Crystal & Symmetry & Case & Functional & Remark & Result & expt. \\
\hline
NbO8Ta2Ti & Immm, #71 & +2% uniaxial strain along [100] & DFT-PBEsol & - & atomic volume 11.5 Å3/atom & - \\
AgNi & P-6m2, #187 & - & EAM (force field) & - & atomic volume 14.5 Å3/atom & - \\
Al4CoIr2Rh & P4/mmm, #123 & - & SevenNet-l3i5 (machine-learned potential) & without LO-TO splitting & highest optical phonon frequency at Γ 408 1/cm & - \\
As2B3GaN2 & P3m1, #156 & - & rev-vdW-DF2 & - & density of states within about 0.2 eV of the Fermi energy 0.207 states/eV per atom & - \\
cubic perovskite strontium titanate & - & - & DFT-HSE06 & - & calculated E_gap 3.42 eV & band gap = 3.2 eV (298 K) \\
NbSi4TiV2 & Pmmm, #47 & - & PET-MAD-S 1.6 (machine-learned potential) & - & heat of formation -0.34 eV/atom & - \\
TiW & Cmmm, #65 & - & EAM (force field) & without LO-TO splitting & highest optical phonon frequency at Γ 285 1/cm & - \\
bronze-phase titanium dioxide & - & +2.4% uniaxial strain along [010] & DFT-PBEsol & - & average electron effective mass 2.32 m_e & unstrained TiO2 (anatase, I41/amd): electron mass = 1 m_e (smallest effective mass, slightly oxygen-deficient) \\
cubic lead hafnate & Pm-3m, #221 & - & DFT-PBE & without LO-TO splitting & highest optical phonon frequency at Γ 546 1/cm & - \\
InGaAlP3 & P3m1 & +1% biaxial strain in the (0001) plane & PET-OMat-S (machine-learned potential) & - & strain energy per atom 2.116 meV atom⁻¹; mean biaxial stress (tension positive) 1.475 GPa & - \\
litharge (lead(II) oxide) & - & +2.25% biaxial strain in the (001) plane & r2SCAN+rVV10 & - & atomic volume 20.0 Å3/atom & unstrained PbO (P4/nmm): volume = 19.67 Å³/atom (182 K, diffraction) \\
Hf4CP4 & I4/mmm & -3.6% biaxial strain in the (001) plane, other dimensions held & DFT-PBEsol & - & ⟨d_NN⟩ 2.363 Å; minimum first-shell coordination distance d_min of Hf 2.195 Å; longest Hf bond length in the first coordination shell 2.454 Å & - \\
cuprous aluminum tetrachloride & P2/m, #10 & +2.4% uniaxial strain along [100] & DFT (LDA) & - & calculated lowest direct band-gap energy E_dir 1.769 eV & unstrained CuAlCl4 (P-42c): optical gap = 4.3 eV (powder, diffuse reflectance edge) \\
S4SnZr & - & 2D form, -1% uniaxial strain in its plane, at right angles to a shortest lattice vector & DFT (LDA) & - & valence band maximum below the vacuum level 6.64 eV & - \\
ordered W0.5Mo0.5O3 & P4/n, #85 & -1% uniaxial strain along [100] & DFT-PBEsol & - & strain energy per atom 0.770 meV atom⁻¹; applied uniaxial stress (σ > 0 for tension) -1.469 GPa & - \\
B6C4CrY2 & Pbam, #55 & - & DFT-PBE & - & maximum spin magnetic moment on a single atom 0.000 Bohr magnetons & - \\